Computed values

B2 ScMg (Pm-3m) by DFT (LDA) => C44 56.77 GPa, intraband plasma frequency ωp (isotropic average) 4.244 eV, direction-averaged resistivity scaling figure of merit (ρ0λ) 9.728 10⁻¹⁶ Ω m², Hill-averaged Poisson ratio 0.273
AlB2-type MgB₂ by PET-OMAD-S (machine-learned potential) => C44 67.90 GPa, Hill-averaged Poisson ratio 0.185, longitudinal sound speed in the polycrystalline material 10.84 km s⁻¹, transverse acoustic velocity vT in polycrystalline form 6.740 km s⁻¹, ΘD (elastic) 1045 K [measured: Poisson's ratio 0.183 (ceramic, resonant ultrasound spectroscopy), Debye temperature 1050 K (fitted between 20 and 50 K, from the heat capacity's T³ term, on a powder)]